Simulation summary

With DFT (PBE), we obtain for Pt2Mo-type Ni₂V (space group No. 71) (pressurized to 1.5 GPa) a lattice constant a of 2.529 angstrom, a length of lattice vector b of 3.556 angstrom, a c of 7.595 angstrom, a density of 8.186 g cm⁻³, a mean nearest-neighbour distance of 2.517 angstrom and a shortest Ni–neighbor distance in the first coordination shell of 2.514 angstrom. In experiments on Ni2V (Immm), a = 2.559, b = 3.549, c = 7.641 Å (diffraction, on the paper's own axes). Calculations on Al₂NiRu (space group No. 123) (-3% (001) biaxial strain) with DFT (PBEsol) yield a lattice constant a of 2.882 angstrom, a c of 5.823 angstrom, a density of 7.336 g cm⁻³, a mean nearest-neighbour distance of 2.498 angstrom, a shortest Ru–neighbor distance in the first coordination shell of 2.517 angstrom and a largest Ru–ligand distance in the first coordination shell of 2.912 angstrom. Calculations on Co₃NiRuSi₁₀ (space group No. 8) (uniaxial strain ε = +2% along [010]) with r2SCAN meta-GGA yield a lattice constant a of 12.59 angstrom, a length of lattice vector b of 3.842 angstrom, a c of 9.324 angstrom, a density of 5.207 g cm⁻³, a mean nearest-neighbour distance of 2.308 angstrom and a shortest Ru–neighbor distance in the first coordination shell of 2.410 angstrom. Calculations on Sn3Si3C4Ge2 (space group Cm) (+2% biaxial strain in the (001) plane) with DFT (PBEsol) yield a lattice constant a of 13.82 angstrom, a length of lattice vector b of 3.548 angstrom, a c of 8.425 angstrom, a density of 5.324 g cm⁻³, a mean nearest-neighbour distance of 2.061 angstrom and a shortest Ge–neighbor distance in the first coordination shell of 2.308 angstrom. Calculations on diamond-cubic germanium (space group No. 227) with r2SCAN meta-GGA yield a lattice constant a of 5.679 angstrom, a density of 5.269 g cm⁻³ and a mean nearest-neighbour distance of 2.459 angstrom. In experiments on it, a = 5.658 Å (diamond cubic, high purity) and the density is 5.32 g/cm³ (diamond, 298 K). With r2SCAN meta-GGA, we obtain for MgO₂Zn (space group No. 164) (uniaxial strain ε = -1.2% along [11-20]) a lattice constant a of 2.995 angstrom, a c of 14.71 angstrom, a density of 5.344 g cm⁻³, a mean nearest-neighbour distance of 2.102 angstrom, a shortest Mg–neighbor distance in the first coordination shell of 2.086 angstrom and a largest Mg–ligand distance in the first coordination shell of 2.123 angstrom. Calculations on Ge₂N₄Sn (space group No. 160) (+0.8% (0001) biaxial strain) with DFT (PBE) yield a lattice constant a of 6.116 angstrom, a c of 14.99 angstrom, a density of 6.564 g cm⁻³, a mean nearest-neighbour distance of 2.012 angstrom, a shortest N–neighbor distance in the first coordination shell of 1.960 angstrom and a largest N–ligand distance in the first coordination shell of 2.164 angstrom. Calculations on Mn₃O₆Ti (space group No. 146) with DFT (PBEsol) yield a lattice constant a of 4.984 angstrom, a c of 14.00 angstrom, a density of 5.106 g cm⁻³ and a mean nearest-neighbour distance of 1.917 angstrom. With DFT (PBE), we obtain for a sheet of VSnS2Se2 a lattice constant a of 3.472 angstrom, a length of lattice vector b of 6.512 angstrom, a mean nearest-neighbour distance of 2.483 angstrom, an out-of-plane distance between the outermost atoms of 3.257 angstrom, a shortest S–neighbor distance in the first coordination shell of 2.408 angstrom and a largest S–ligand distance in the first coordination shell of 2.621 angstrom. With DFT (PBE), we obtain for B₂CuNi₈V₄ (space group No. 121) a lattice constant a of 9.192 angstrom and a c of 4.045 angstrom. Calculations on AlAs₂In₆P₅ (space group No. 160) with DFT (PBEsol) yield a lattice constant a of 4.155 angstrom, a c of 71.38 angstrom, a density of 4.764 g cm⁻³ and a mean nearest-neighbour distance of 2.528 angstrom. Calculations on matlockite-type BaFCl (space group P4/nmm) with r2SCAN meta-GGA yield a lattice constant a of 4.400 angstrom, a density of 4.551 g cm⁻³ and a mean nearest-neighbour distance of 2.839 angstrom. When it is measured, a = 4.394 Å and the density is 4.51 g/cm³ (tetragonal, 291 K).